Calculated properties

Within DFT (PBEsol), CaMgAu2 (P4/mmm) (+3.6% shear strain between [100] and [001]) (remark: without LO-TO splitting) is found to have a highest optical phonon frequency at Γ of 249 cm-1. chalcopyrite CuGaSe₂ (ε_[100] = +1.6%, uniaxial) was studied in HSE06 hybrid DFT (remark: without LO-TO splitting), where its highest optical phonon frequency at Γ equals 245 cm-1. As measured, unstrained CuGaSe2 (chalcopyrite, I-42d) has a highest zone-centre phonon of 273 cm⁻¹ (single crystal, E mode, Raman). Within HSE06 hybrid DFT, SrPdPt2O6 (Cmmm) (+4.5% biaxial strain in the (100) plane, other dimensions held) (remark: without LO-TO splitting) is found to have a highest optical phonon frequency at Γ of 654 cm-1. Sc₂Cu₂C (R3̄m) was studied in PET-OMat-S (machine-learned potential) (remark: without LO-TO splitting), where its highest optical phonon frequency at Γ equals 479 cm-1. Within r2SCAN meta-GGA, MgHg₂SSe₂ (P3m1) (remark: without LO-TO splitting) is found to have a highest optical phonon frequency at Γ of 236 cm-1. B2 TiCo (biaxially strained by +3% in the (110) plane) was studied in MEAM (force field) (remark: without LO-TO splitting), where its highest optical phonon frequency at Γ equals 315 cm-1. Within r2SCAN meta-GGA, BaMgOS (P63mc) (remark: without LO-TO splitting) is found to have a highest optical phonon frequency at Γ of 649 cm-1. ZrS₂ (R3̄m) (biaxially strained by +0.5% in the (0001) plane) was studied in PET-OMAD-S+D3(BJ) (machine-learned potential) (remark: without LO-TO splitting), where its highest optical phonon frequency at Γ equals 351 cm-1. In the lab, unstrained ZrS2 (1T trigonal (phase I), P-3m1) shows a highest zone-centre phonon of 332.7 cm⁻¹ (powder, Raman scattering). ScGe2SbS5 (Cm) was studied in DFT (PBEsol) (remark: without LO-TO splitting), where its highest optical phonon frequency at Γ equals 289 cm-1. CdZnTe2 (Pmm2) was studied in r2SCAN meta-GGA (remark: without LO-TO splitting), where its highest optical phonon frequency at Γ equals 188 cm-1. Within PET-OMat-S (machine-learned potential), ZrTi₂B₆ (R3̄m) (cell parameters taken from Ti₂GaB₆) (remark: without LO-TO splitting) is found to have a highest optical phonon frequency at Γ of 938 cm-1. Within DFT (PBEsol), WPtAg (P4/nmm) (biaxially strained by -1.2% in the (001) plane) (remark: without LO-TO splitting) is found to have a highest optical phonon frequency at Γ of 221 cm-1. Ca₃As₂P (P6̄2m) (ε_[0001] = +1.5%, uniaxial) was studied in HSE06 hybrid DFT (remark: without LO-TO splitting), where its highest optical phonon frequency at Γ equals 408 cm-1. Within r²SCAN+D3(BJ), RbTaSBr4 (C2) (remark: without LO-TO splitting) is found to have a highest optical phonon frequency at Γ of 488 cm-1. CaZr₂Ir₂ (I4/mmm) ((001)-plane biaxial strain: +3%, cell clamped out of plane) was studied in r2SCAN meta-GGA (remark: without LO-TO splitting), where its highest optical phonon frequency at Γ equals 219 cm-1. Within DFT (PBEsol), TaNb₂Au₆ (R3̄m) (remark: without LO-TO splitting) is found to have a highest optical phonon frequency at Γ of 190 cm-1. Within DFT (PBEsol), TlInTe2 (I-4m2) (remark: without LO-TO splitting) is found to have a highest optical phonon frequency at Γ of 174 cm-1. Sc₄Zn₃CdSn₄ (Imm2) was studied in r2SCAN meta-GGA (remark: without LO-TO splitting), where its highest optical phonon frequency at Γ equals 220 cm-1. InPO₄ (I4̄) was studied in SevenNet-0 (machine-learned potential) (remark: without LO-TO splitting), where its highest optical phonon frequency at Γ equals 984 cm-1. Within PET-OMAD-S (machine-learned potential), Pb₅SnS₂Te₄ (Pm) ((100)-plane biaxial strain: -3.6%, cell clamped out of plane) (remark: without LO-TO splitting) is found to have a highest optical phonon frequency at Γ of 199 cm-1. Within DFT (PBEsol), NiAs-type AuSn (ε_[112̄0] = +1%, uniaxial) (remark: doubtful: the k-mesh, or the interpolation on it, may be too coarse; without LO-TO splitting) is found to have a highest optical phonon frequency at Γ of 162 cm-1. Y₂Fe₂CSi₂ (C2/m) (under an applied pressure of 3 GPa) was studied in DFT (PBEsol) (remark: without LO-TO splitting), where its highest optical phonon frequency at Γ equals 892 cm-1. α-AgAlO₂ was studied in r2SCAN meta-GGA (remark: without LO-TO splitting), where its highest optical phonon frequency at Γ equals 712 cm-1. Experimentally, it has a highest zone-centre phonon of 711 cm⁻¹ (3-layer polytype, powder, Raman). Within vdW-DF2, ordered AlAs₀.₂₅Sb₀.₇₅ (I4̄2m) (remark: without LO-TO splitting) is found to have a highest optical phonon frequency at Γ of 323 cm-1. Within WC, K₂CdCl₂Br₂ (I4/mmm) (remark: without LO-TO splitting) is found to have a highest optical phonon frequency at Γ of 253 cm-1. Ti₂TaMoNb₂C₆ (C2) was studied in DFT (PBEsol) (remark: without LO-TO splitting), where its highest optical phonon frequency at Γ equals 716 cm-1. Within r2SCAN meta-GGA, Ba3AlN3 (P63/m) (remark: without LO-TO splitting) is found to have a highest optical phonon frequency at Γ of 700 cm-1. Cs₂N₃Br (P4/mbm) was studied in PET-OMat-S (machine-learned potential) (remark: without LO-TO splitting), where its highest optical phonon frequency at Γ equals 2126 cm-1. RbHgP (P4/nmm) was studied in DFT (PBEsol) (remark: without LO-TO splitting), where its highest optical phonon frequency at Γ equals 229 cm-1. Within DFT (PBEsol), ordered Sn₀.₅Ge₀.₅S₂ (I4̄) (biaxially strained by +3% in the (100) plane) (remark: without LO-TO splitting) is found to have a highest optical phonon frequency at Γ of 380 cm-1. BaLa₃Pd (Pm3̄m) was studied in AM05 (remark: without LO-TO splitting), where its highest optical phonon frequency at Γ equals 150 cm-1. Within r2SCAN meta-GGA, Rb2ZrCl2I4 (C2/m) (+0.5% biaxial strain in the (001) plane) (remark: without LO-TO splitting) is found to have a highest optical phonon frequency at Γ of 307 cm-1.